{"formula": "CuAu-ordered Ga₀.₅Al₀.₅As", "xc": "PBE+D3(BJ)", "V/N [Å³ per atom]": 23.0}
{"formula": "rhombohedral Sb", "case": "at 0.5 GPa", "expt.": "Sb (R-3m) at ambient pressure: volume = 30.20 Å³/atom (diffraction)", "xc": "LDA", "V/N [Å³ per atom]": 29.5}